* Ti<sub>2</sub>Co<sub>2</sub>Al intermetallic (space group Immm): vdW-DF3-opt1 average DOS within approximately ±0.2 eV of the Fermi level 0.692 states/eV per atom
* Ag<sub>3</sub>Pd<sub>3</sub>InSb (silver palladium indium antimonide) (space group Imm2): LDA average DOS within approximately ±0.2 eV of the Fermi level 0.388 states/eV per atom
* Cr3Sn (space group Pm-3n): BEEF-vdW (remark: without LO-TO splitting) top zone-centre optical mode 289 cm⁻¹
* MnFeSe2 (space group P-4m2), +3% uniaxial strain along [001]: LDA average DOS within approximately ±0.2 eV of the Fermi level 0.879 states/eV per atom, mean Fermi velocity ⟨v<sub>F</sub>⟩ 2.369 10⁵ m/s, spin polarisation near the Fermi level 6.05 %, largest local spin magnetic moment μ<sub>spin</sub> 1.742 μ_B
* Pd<sub>2</sub>CoNi<sub>4</sub> intermetallic (space group Imm2), on the lattice of Fe2CoNi4: r2SCAN average DOS within approximately ±0.2 eV of the Fermi level 0.984 states/eV per atom, spin polarisation near the Fermi level -75.77 %, largest local spin magnetic moment μ<sub>spin</sub> 2.045 μ_B
* LiFeSe<sub>2</sub> (lithium iron selenide) (space group P6<sub>3</sub>mc): SevenNet-0 (machine-learned potential) V/N 17.3 Å³ per atom
* sodium metaantimonate (NaSbO<sub>3</sub>) (space group Cmcm): MACE-MPA-0+D3(BJ) (machine-learned potential) V/N 11.5 Å³ per atom [expt.: NaSbO3 (R-3): volume 12.92 Å³/atom (diffraction)]
* Ir<sub>4</sub>B (iridium boride) (space group R-3m): PET-OMAD-S (machine-learned potential) bulk modulus 330 GPa
* AmP (space group R-3m): HSE06 (remark: not the ground state) calculated bandgap 0.00 eV
* ZrCo<sub>5</sub>NiGe<sub>6</sub> (zirconium cobalt nickel germanide) (space group Cmm2), -1% biaxial strain in the (010) plane: MACE-MPA-0 (machine-learned potential) V/N 13.3 Å³ per atom
* SiGe (space group P-4m2), +1.5% biaxial strain in the (100) plane: GFN1-xTB (tight binding) V/N 23.6 Å³ per atom
* Ti<sub>3</sub>TaMn<sub>4</sub> intermetallic (space group Pmmm): r2SCAN average DOS within approximately ±0.4 eV of the Fermi level 1.095 states/eV per atom